Computed values

According to PBEsol, Mo (Im-3m) has an electronic DOS in a window of about ±0.2 eV centered on the Fermi energy of 0.621 states/eV per atom, a ⟨v<sub>F</sub>⟩ of 7.930 10⁵ m/s, an arithmetic mean of the Voigt and Reuss shear moduli of 127.6 GPa, an isotropic Young's modulus in the Voigt–Reuss–Hill (VRH) scheme of 331.9 GPa, an elastic stiffness coefficient c<sub>11</sub> of 491.5 GPa and an elastic stiffness coefficient c<sub>12</sub> of 171.2 GPa. Experimentally, Mo (Im-3m) has a shear modulus of 119.49 GPa (298 K), a Young's modulus of 324 GPa (bcc), a C11 of 460 GPa (bcc) and a C12 of 176 GPa (bcc, single crystal, 298 K). At the GFN1-xTB (tight binding) level, rock-salt PbSe (Fm-3m) (+0.8% uniaxial strain along [110]) shows a volume of 26.0 Å³/atom. In the lab, unstrained PbSe (Fm-3m) shows a volume of 28.67 Å³/atom (298 K, diffraction).